Within r2SCAN meta-GGA, LiCu5Mg3Zn4Al4Se16 (space group P1) is found to have a high-frequency dielectric constant ε<sub>∞</sub> (r2SCAN) of 6.34.
Within r2SCAN+rVV10, against HSE06's band edges, interstitial H in InP (space group P42/mnm) is found to have a donor ionisation energy (E<sub>C</sub> − E<sub>D</sub>) of 0.40 eV, an E<sub>A</sub> − E<sub>V</sub> of 1.15 eV, an ionization energy of the deepest defect level, measured from the nearer band edge of 0.40 eV and a formation energy of interstitial H⁺ with the Fermi level at the valence band maximum of 0.69 eV.
Within r2SCAN+rVV10, Li<sub>3</sub>AlSb<sub>2</sub> (space group Cmce, orthorhombic) is found to have a shear modulus of elasticity of 27 GPa and a Young's modulus (Y) of 64 GPa.
Within r2SCAN meta-GGA, the (101) surface of HoCoSn (space group Pnma, orthorhombic) is found to have a r2SCAN molecular adsorption energy of CH<sub>4</sub> of -0.25 eV.
Within HSE06 hybrid DFT, LaAs<sub>3</sub>O<sub>9</sub> (space group C222<sub>1</sub>, orthorhombic) is found to have a calculated band gap of 5.23 eV.
Within r2SCAN meta-GGA, BeSi<sub>3</sub>As<sub>2</sub> (space group Cmc2<sub>1</sub>, orthorhombic) is found to have an E<sub>compound</sub> − E<sub>competing</sub> phases of 21 meV per atom.
Zr<sub>4</sub>BN (space group Imma, orthorhombic) was studied in DFT (PBEsol), where its net magnetization equals 0.00 μB/atom.
Within r2SCAN meta-GGA, Th<sub>6</sub>Pd<sub>16</sub>Al<sub>7</sub> (space group Fm-3m, cubic) is found to have a net magnetization of 0.00 μB/atom.
Within r2SCAN meta-GGA, Sc5Ir3 (space group P63/mcm) is found to have a net magnetization of 0.00 μB/atom.
MgHgSeS (space group R3m, rhombohedral) was studied in the study of doping limits (r2SCAN+rVV10, against HSE06's band edges), where its E<sub>C</sub> − E<sub>F</sub> at the n-type doping limit equals -0.19 eV and its p-type pinning level E<sub>pin</sub> − E<sub>VBM</sub> equals -0.37 eV.
Within r2SCAN meta-GGA, MgAl2GeP4 (space group Pc) is found to have a K<sub>0</sub> of 80 GPa.
Within r2SCAN meta-GGA, Ra<sub>2</sub>Ba<sub>2</sub>CuAsS<sub>3</sub> (space group P6<sub>3</sub>/mmc, hexagonal) is found to have a density of 5.60 g/cm^3, an E<sub>compound</sub> − E<sub>competing</sub> phases of 20 meV per atom and a cohesive energy of 4.34 eV atom⁻¹.
The (001) surface of Ho<sub>2</sub>Ni<sub>2</sub>Al (space group Immm, orthorhombic) was studied in RPBE, where its E<sub>ads</sub>(N) from RPBE equals -1.04 eV.
The (221) surface of NiGaSn (space group Cmce, orthorhombic) (spin-restricted) was studied in r2SCAN meta-GGA, where its surface energy equals 0.82 J/m².
CsTi<sub>4</sub>AsO<sub>2</sub>Te<sub>2</sub> (space group P4/mmm, tetragonal) was studied in r2SCAN meta-GGA, where its K<sub>0</sub> equals 67 GPa.
Experiment gives LiBiO3 (Pccn) an optical gap of 1.7 eV (diffuse reflectance) and an optical gap of 1.8 eV (diffuse reflectance). LiBiO<sub>3</sub> (space group Pnna, orthorhombic) was studied in HSE06 hybrid DFT, where its calculated minimum direct band gap equals 2.45 eV, its bandgap calculated with spin–orbit coupling (SOC) equals 2.49 eV, its density equals 7.25 g/cm^3 and its E<sub>compound</sub> − E<sub>competing</sub> phases equals 27 meV per atom.
Within HSE06+D3, ScSbTe3 (space group Pnma) is found to have a calculated minimum direct band gap of 1.13 eV, a bandgap calculated with spin–orbit coupling (SOC) of 0.89 eV, a density of 6.08 g/cm^3 and an E<sub>compound</sub> − E<sub>competing</sub> phases of 29 meV per atom.
Tl<sub>23</sub>Cu<sub>8</sub>MoBr<sub>48</sub> (space group P-1, triclinic) was studied in r2SCAN+U+rVV10, where its average volume per atom equals 29.2 Å3/atom.
Within r2SCAN meta-GGA, the (001) surface of NiZn<sub>3</sub> (space group Cm, monoclinic) (spin-restricted) is found to have a surface energy of 1.53 J/m².
Within the study of adsorption in HSE06+D4 (starting from r2SCAN's structures), the (01-12) surface of delafossite CuRhO2 (space group R-3m) is found to have a HSE06-D4 adsorption energy of CO of -1.89 eV, a HSE06-D4 adsorption energy of H<sub>2</sub>O of -1.21 eV and an E<sub>ads</sub>(CO) − E<sub>ads</sub>(H<sub>2</sub>O) (HSE06+D4) of -0.69 eV.
Within r2SCAN meta-GGA, the (111) surface of Ni<sub>2</sub>CuAl (space group I4/mmm, tetragonal) (spin-restricted) is found to have a surface energy of 2.25 J/m².
Cs<sub>2</sub>HgSiTe<sub>4</sub> (space group P2/c, monoclinic) was studied in r2SCAN+rVV10, where its formation energy from the elements equals -0.67 eV atom⁻¹.
CuHf3N3Se2 (space group R-3m) was studied in r2SCAN meta-GGA, where its shear modulus of elasticity equals 71 GPa and its Young's modulus (Y) equals 185 GPa.
In the lab, ScVO4 (I41/amd) shows an optical gap of 3.49 eV (77 K, lowest band of the luminescence excitation spectrum). ScVO<sub>4</sub> (space group P2/c, monoclinic) was studied in HSE06 hybrid DFT, where its calculated minimum direct band gap equals 3.56 eV.
Within RPBE, the (101) surface of Mg14BeAl (space group P4/mmm) is found to have an E<sub>ads</sub>(Cl) from RPBE of -1.71 eV, a ΔE<sub>ads</sub>(OH) at the RPBE level of -1.56 eV and a RPBE adsorption energy of Cl relative to that of OH of -0.15 eV.
Within r2SCAN+rVV10, H<sub>3</sub>P<sub>7</sub>O<sub>9</sub> (space group P-1, triclinic) is found to have a hole polaron level above the VBM of 0.75 eV and an E<sub>ST</sub>(h⁺) of 0.26 eV.
AlTiO3F (space group P4_2/m) was studied in r2SCAN meta-GGA, where its formation energy from the elements equals -3.38 eV atom⁻¹.
Within r2SCAN meta-GGA, Ni-stabilized β''-alumina (Na<sub>2</sub>NiAl<sub>10</sub>O<sub>17</sub>) is found to have a net magnetization of 0.00 μB/atom.
Ge on In's site in MgInSnAs3 (space group Imm2) was studied in the study of a defect (r2SCAN+rVV10, against HSE06's band edges), where its mid-gap defect formation energy in the most favourable chemical-potential limit equals -0.07 eV.
The (001) surface of La<sub>5</sub>Zn<sub>3</sub>P<sub>3</sub>O<sub>5</sub>Br<sub>2</sub> (space group P4/nmm, tetragonal) was studied in r2SCAN meta-GGA, where its surface energy equals 0.06 J/m².
The B interstitial (B<sub>i</sub>) in L12 Pd<sub>3</sub>Au was studied in r2SCAN meta-GGA (remark: in a cell of 16 atoms), where its B–host binding energy for a single guest atom equals 1.45 eV and its ΔV<sub>rel</sub>(B_i) equals 7.2 Å³.
In<sub>3</sub>Al<sub>5</sub>O<sub>12</sub> (space group Ia-3d, cubic) was studied in r2SCAN meta-GGA, where its shear modulus of elasticity equals 95 GPa and its Young's modulus (Y) equals 243 GPa.